Simulation summary

* Na3Sn2ClF6 (R-3c, No. 167): SCAN mean atomic volume 17 Å³ per atom
* AlB2-type CrB2 (P6/mmm): PET-OMat (a learned potential that was trained on PBE), at its own relaxed structure and not DFT's mean atomic volume 8 Å³ per atom; vs experimental value: volume 7.82 Å³/atom (diffraction)
* chalcopyrite CdSnP2 (I-42d, No. 122): PBE+D3 mean atomic volume 25 Å³ per atom
* MoOCl2 (C2/m, No. 12): revPBE+D3 mean atomic volume 19 Å³ per atom
* LaVO4 (P21/c): r²SCAN+rVV10 mean atomic volume 14 Å³ per atom; vs experimental value: volume 13.90 Å³/atom (293 K, diffraction)
* ceria (CeO2) (Fm-3m, No. 225): LDA mean atomic volume 13 Å³ per atom; vs experimental value: volume 13.20 Å³/atom (diffraction)
* LuCd4O(BO3)3 (Cm, No. 8): BLYP mean atomic volume 13 Å³ per atom; vs experimental value: volume 11.77 Å³/atom (293 K, diffraction)
* cubic Laves phase HfV2: RPBE mean atomic volume 17 Å³ per atom; vs experimental value: volume 16.87 Å³/atom (diffraction)
* Cu4O3 (I41/amd): r²SCAN+D3 mean atomic volume 12 Å³ per atom; vs experimental value: volume 12.09 Å³/atom (diffraction)
* rock-salt LaTe (Fm-3m): HSE06 mean atomic volume 34 Å³ per atom; vs experimental value: volume 33.11 Å³/atom (diffraction)
* RbPb2Br5 (I4/mcm): PBE mean atomic volume 35 Å³ per atom; vs experimental value: volume 32.05 Å³/atom (diffraction)
* skutterudite CeOs4P12: revTPSS mean atomic volume 15 Å³ per atom
* BaMnO3 (P6_3mc, No. 186): r2SCAN mean atomic volume 14 Å³ per atom; vs experimental value: BaMnO3 (P63/mmc): volume 13.03 Å³/atom (diffraction)
* TlBiTe2 (R-3m, No. 166): OFR2 mean atomic volume 34 Å³ per atom
* rock-salt ThC (Fm-3m): HSE06 mean atomic volume 19 Å³ per atom
* wurtzite CdSe (P63mc): r²SCAN+D4 mean atomic volume 29 Å³ per atom; vs experimental value: volume 28.05 Å³/atom (diffraction)
* SbSeI (Pnma, No. 62): r²SCAN+rVV10 mean atomic volume 32 Å³ per atom; vs experimental value: volume 31.15 Å³/atom (diffraction)
* KBO2 (R-3c, No. 167): vdW-DF-cx mean atomic volume 14 Å³ per atom; vs experimental value: volume 14.37 Å³/atom (diffraction)
* D023 ZrAl3: PET-OMATPES (a learned potential that was trained on r²SCAN), at its own relaxed structure and not DFT's mean atomic volume 17 Å³ per atom; vs experimental value: volume 17.28 Å³/atom (diffraction)
* Ni2Si (Pnma): r²SCAN+rVV10 mean atomic volume 11 Å³ per atom; vs experimental value: volume 10.87 Å³/atom (diffraction)
* CsGeB3O7 (Pna2_1, No. 33): revPBE mean atomic volume 16 Å³ per atom; vs experimental value: volume 13.69 Å³/atom (293 K, diffraction)
* Ba2B10O17 (P-1, No. 2): vdW-DF-cx mean atomic volume 11 Å³ per atom; vs experimental value: volume 10.64 Å³/atom (296 K, diffraction)
* AuCu3-type LuPt3: r²SCAN+rVV10 mean atomic volume 16 Å³ per atom; vs experimental value: volume 16.33 Å³/atom (diffraction)
* tetragonal spinel Mn3O4: PBEsol mean atomic volume 11 Å³ per atom; vs experimental value: volume 11.25 Å³/atom (295 K, diffraction)
* Th2Se5 (Pbcn, No. 60): r²SCANh mean atomic volume 25 Å³ per atom; vs experimental value: volume 24.07 Å³/atom (diffraction)
* rock-salt LaP (Fm-3m, No. 225): PBE0 mean atomic volume 28 Å³ per atom; vs experimental value: volume 27.18 Å³/atom (diffraction)
* green phase BaY2CuO5: r²SCAN+rVV10 mean atomic volume 14 Å³ per atom; vs experimental value: volume 13.64 Å³/atom (293 K, diffraction)
* alpha-CdSO4: revPBE+D3 mean atomic volume 13 Å³ per atom; vs experimental value: volume 12.12 Å³/atom (diffraction)
* hexagonal P4O10 (R3c, No. 161): PET-OMATPES (a learned potential that was trained on r²SCAN), at its own relaxed structure and not DFT's mean atomic volume 14 Å³ per atom; vs experimental value: volume 14.59 Å³/atom (diffraction)
* Heusler Ru2MnGa: HSEsol mean atomic volume 13 Å³ per atom
* red bronze KMo3O9 (C2/m, No. 12): MS2 mean atomic volume 14 Å³ per atom; vs experimental value: volume 13.59 Å³/atom (diffraction)
* CeRu2Si2 (I4/mmm): OFR2 mean atomic volume 17 Å³ per atom; vs experimental value: volume 17.15 Å³/atom (diffraction)